Calculations on MnP-type CrP with PBEsol yield a lattice parameter a of 5.280 Å, a lattice constant b of 3.016 Å, a unit-cell parameter c of 5.889 Å, a volumetric mass density of 5.875 g/cm^3, a mean NN distance of 2.283 Å and a minimum nearest-neighbour distance of 2.283 Å. In the lab, it shows a = 5.36, b = 3.11, c = 6.02 Å (on the paper's own axes) and a density of 5.46 g/cm³ (MnP type, powder, direct density measurement).